Computed values

Calculations on IrRhV₂ (Amm2) with DFT (r2SCAN) yield a cell volume per atom of 13.5 A^3/atom. With DFT (r2SCAN), we obtain for AlBa₃P₃ (Cmce) a cell volume per atom of 30.7 A^3/atom. Experimentally, it has a volume of 30.23 Å³/atom (200 K, diffraction). With r2SCAN+U, we obtain for MnNiO₆Pb (P312) a cell volume per atom of 10.5 A^3/atom. With r2SCAN+rVV10, we obtain for Li2Nb8Rh7Pt2 (R-3m) a cell volume per atom of 15.7 A^3/atom. Calculations on IrLu₂Os (Fm-3m) with DFT (r2SCAN) yield a cell volume per atom of 18.4 A^3/atom. Calculations on Ba₂IO₃Sc (P4/nmm) with HSE06+D3 yield a cell volume per atom of 20.3 A^3/atom. Calculations on CoGa₄Th (Cmcm) with r2SCAN+rVV10 yield a cell volume per atom of 17.4 A^3/atom. Calculations on K₂O₁₅Tl₁₀U₃ (Cm) with DFT (PBEsol) yield a cell volume per atom of 19.2 A^3/atom.